| formula | space group | case | expt. | theory | remark | result |
|---|---|---|---|---|---|---|
| beta-SnS | No. 63 | -1.6% uniaxial strain along [010] | - | r²SCAN+rVV10 | - | longest distance from Sn to its first shell of neighbours 2.895 Å; mean transverse strain 0.159 % |
| Ni3CoNb4Ge4 | No. 121 | - | - | PET-OMat-S (machine-learned potential) | - | volume 15 Å³ per atom |
| CdBa2S3 | No. 62 | - | - | PBEsol | - | hole mass (harmonic mean over directions) 0.685 m_e |
| Hg2Cd2S3Te | P4mm | - | - | PET-OMat-S (machine-learned potential) | - | volume 25 Å³ per atom |
| Pb2Se3 | No. 167 | -0.5% biaxial strain in the (0001) plane | - | vdW-DF | - | calculated band gap 0.0 eV |
| Cu2ZnSnS4 | Pmn21 | at 12 GPa | - | PBEsol | - | median energy of the optical transitions 4.647 eV |
| VGe2 | No. 139 | - | - | vdW-DF3-opt1 | - | density of states within about 0.2 eV of the Fermi level 0.435 states/eV per atom; mean Fermi velocity 4.784 10⁵ m/s; shear modulus (Hill average) 108.5 GPa; Young's modulus (Hill average) 258.6 GPa; elastic constant C11 224.1 GPa; elastic constant C12 120.4 GPa |
| Mg2AgF5 | Cmcm | -1% biaxial strain in the (001) plane | - | r²SCAN+D4 | - | calculated band gap 2.8 eV |
| Ge | No. 12 | - | Ge (Fd-3m): volume 22.64 Å³/atom (298 K, diffraction) | LDA | - | volume 23 Å³ per atom |
| Au3Cr5 | No. 123 | - | - | MACE-MPA-0 (machine-learned potential) | - | lowest optical phonon at the zone centre (negative if imaginary) 56.07 cm⁻¹ |
| Ga2CuIr2CrTi2 | No. 115 | - | - | SevenNet-l3i5 (machine-learned potential) | - | shear modulus (Hill average) 29.36 GPa; Young's modulus (Hill average) 83.76 GPa; elastic constant C11 264.3 GPa; elastic constant C12 120.1 GPa; elastic constant C13 187.3 GPa; elastic constant C33 189.6 GPa |
| V5W3Pd4 | I4mm | I4mm order with 67% unlike pairs | - | AM05 | - | density of states within about 0.4 eV of the Fermi level 0.822 states/eV per atom |
| Al2Pt3Mg3 | No. 71 | on the lattice of Mg3Pt3Zn2 | - | PBEsol | - | density of states within about 0.2 eV of the Fermi level 0.343 states/eV per atom |
| Ba2SrRuS6 | I4/m | at 4.5 GPa | - | PBEsol | - | lattice constant a 6.348 Å; lattice constant c 11.22 Å; density 4.816 g/cm³; mean distance to the nearest neighbour 2.491 Å; shortest distance from Sr to its first shell of neighbours 2.732 Å; longest distance from Sr to its first shell of neighbours 3.074 Å |
| Sn2InAl2PtSr3 | No. 38 | - | - | PET-OMAD-S (machine-learned potential) | - | energy of formation -0.6 eV per atom |
| C10H16N2Se2 | No. 2 | at 1 GPa | - | r²SCAN+D4 | - | mean electron mass 2.38 electron masses |
| Cs4CdZnGe2 | C2/m | - | - | PBEsol | - | mean electron mass 0.39 electron masses |
| chalcopyrite CdGeAs2 | - | -2.4% biaxial strain in the (100) plane | unstrained CdGeAs2 (I-42d): band gap 0.53 eV | HSE06 | - | calculated smallest direct gap 0.550 eV |
| AlGa2P3 | No. 8 | - | - | PBEsol+D3(BJ) | - | calculated band gap 1.4 eV |
| ordered In0.6Al0.3Ga0.1P | No. 6 | -1.5% biaxial strain in the (100) plane | - | PBEsol | - | mean electron mass 0.16 electron masses |
| Ag2Nb | No. 71 | - | - | WC | - | energy of formation 0.3 eV per atom |
| C20H12N4NiS8 | P-1 | at 2 GPa | - | HSE06+D3(BJ) | - | net moment 0.0 μB per atom |
| CaFe2C2 | I4/mmm | at 4 GPa | - | PET-OMat-S (machine-learned potential) | - | volume 11 Å³ per atom |
| MoCs2Br5I | No. 107 | -2.25% biaxial strain in the (001) plane, other dimensions held | - | HSE06 | doubtful: the run may have ended in a false, metastable or unconverged electronic or spin state | largest spin moment on one atom 1.863 μB |